| Formula | Symmetry | System | Functional | Remark | Result | observed |
|---|---|---|---|---|---|---|
| sigma-phase Ta2Al | - | - | EAM (force field) | - | average volume per atom 18 Å3/atom | - |
| monoclinic SrAg2Te2 | C2/c | - | HISS | - | average volume per atom 32 Å3/atom | - |
| Fe2Mn5Ni3 | C2/m | on the lattice of Fe2Pt5Ni3 | DFT (r2SCAN) | - | DOS within ~0.2 eV of E_F 0.603 states/eV per atom; spin polarization P close to the Fermi level -45.25 %; maximum local spin moment 3.870 μB | - |
| tetragonal BaSr2SnO | P4/mmm | - | BLYP | without LO-TO splitting | highest optical phonon frequency at Γ 233 cm-1 | - |
| rhombohedral MnTiCl6 | R-3 | - | DFT (PBEsol) | - | C44 27.02 GPa; maximum local spin moment 4.269 μB; Poisson's ratio from the Hill-averaged bulk and shear moduli 0.177; longitudinal sound speed in the polycrystalline material 4.356 km/s; isotropic aggregate V_S 2.727 km/s; Debye temperature from elastic constants 320.9 K | - |
| monoclinic B2SbAs | Cm | uniaxial [100] strain of +3% | DFT (r2SCAN) | - | average volume per atom 16 Å3/atom | - |
| monoclinic SrVF6 | C2/m | same cell size and shape as SrMoF6 | hybrid DFT (HSE06) | - | magnetization M 0.1 μB per atom | - |
| rhombohedral Au5Sn | R32 | (0001) plane strained biaxially by +1.5% | DFT (PBEsol) | - | half-trace of the in-plane stress tensor (compression negative) 2.359 GPa | - |
| Mg3Cd2HgSe6 | P3m1 | - | DFT (PBEsol) | - | ΔE_f -0.8 eV per atom | - |
| monoclinic tungsten diarsenide | C2/m | (001) plane strained biaxially by +0.8% | hybrid DFT (HSE06) | - | DOS within ~0.2 eV of E_F 0.285 states/eV per atom | - |
| ScCrIr6 | P4/mmm | - | SevenNet-l3i5 (machine-learned potential) | - | C44 180.9 GPa; Poisson's ratio from the Hill-averaged bulk and shear moduli 0.318; longitudinal sound speed in the polycrystalline material 5.245 km/s; isotropic aggregate V_S 2.711 km/s; Debye temperature from elastic constants 369.6 K | - |
| rhombohedral Zn2RhAl3 | R-3m | at a pressure of 10 GPa | HSEsol | - | calculated energy gap 0.0 eV | - |
| tetragonal VMnPt4Al2 | P4mm | - | PET-OMat-S (machine-learned potential) | - | isotropic shear modulus μ (Hill approximation) 74.16 GPa; VRH Young's modulus 196.0 GPa; C11 251.8 GPa; C12 159.8 GPa; C13 134.5 GPa; C33 285.4 GPa | - |
| monoclinic NiAlCl6 | C2/m | biaxially strained by +4.5% in the (100) plane, cell otherwise fixed | optPBE-vdW | - | magnetization M 0.1 μB per atom | - |
| tetragonal Gd2NiAl4Si2 | I4/mmm | - | MS-B86bl | - | magnetization M 1.6 μB per atom | - |
| C6H8FNSe2 | P41 | - | rVV10 | - | m_e* 2.95 m0 | - |
| Mn3CoIn4 | P4/mmm | - | DFT (PBEsol) | - | magnetization M 1.0 μB per atom | - |
| tetragonal SiS2 | I-42d | at 6 GPa | PET-MAD-S 1.6 (machine-learned potential) | - | average volume per atom 19 Å3/atom | SiS2 (I-42d) at ambient pressure: volume = 21.34 Å³/atom (diffraction) |
| Al3BAs3Sb | Amm2 | on the lattice of Al3BP3Sb | hybrid DFT (HSE06) | - | calculated energy gap 1.3 eV | - |
| monoclinic Y3Co2Sn3 | C2/m | (001) plane strained biaxially by -1.5% | MACE-MPA-0 (machine-learned potential) | - | E_strained − E_unstrained 4.786 meV per atom; half-trace of the in-plane stress tensor (compression negative) -2.302 GPa | - |
| monoclinic BiAsSb2S3Te3 | Pm | - | HSE06+D3(BJ) | - | calculated minimum direct band gap 0.367 eV; median energy of optical excitations 2.552 eV | - |
| monoclinic La8P4Se2S | C2/m | uniaxial [010] strain of -1.6% | DFT (PBEsol) | - | average volume per atom 28 Å3/atom | - |
| trigonal Mg2BeCd3S6 | P3m1 | - | DFT (PBEsol) | without LO-TO splitting | highest optical phonon frequency at Γ 600 cm-1 | - |
| MgScInSiO6 | R3 | on the lattice of MgAlInSiO6 | DFT (r2SCAN) | doubtful | harmonic mean of the directional hole effective masses 2.874 m0 | - |
| tetragonal lead iron tantalate | P4/mmm | - | WC | not the ground state | magnetization M 0.4 μB per atom | - |
| tetragonal CaPt2GaPb | P4/nmm | (001) plane strained biaxially by -2.4% | optB88-vdW | - | DOS within ~0.2 eV of E_F 0.460 states/eV per atom | - |
| tetragonal Be2CuInTe4 | I-42m | - | DFT-LDA | - | ΔE_f -0.3 eV per atom | - |
| trigonal SrMnSeO6 | P312 | same cell size and shape as SrMnSO6 | hybrid DFT (HSE06) | - | maximum local spin moment 2.641 μB | - |
| tetragonal Ca2Hf2Ni11Pd | I4/mmm | - | DFT (r2SCAN) | - | theoretical density 9.156 g/cm³; mean NN distance 2.616 Å; a 5.366 Å; unit-cell parameter c 14.98 Å; mean distance d_avg of the 12 nearest atoms from the Hf site 2.641 Å | - |
| NaAu3ZrTe4 | P-42m | -2.4% biaxial strain in the (100) plane | hybrid DFT (HSE06) | - | unit-cell parameter c 6.936 Å; theoretical density 7.475 g/cm³; mean NN distance 2.774 Å; shortest Zr nearest-neighbour distance 2.807 Å; maximum distance from Zr to its first-shell neighbors 3.197 Å; out-of-plane strain ε_⊥ for the (100) orientation 2.468 % | - |
| LiAg2SbSe4 | P-42m | - | hybrid DFT (HSE06) | - | average volume per atom 36 Å3/atom | - |
| tetragonal PbNiBiF | P4/nmm | uniaxial [001] strain of -0.75% | hybrid DFT (HSE06) | - | calculated energy gap 0.0 eV | - |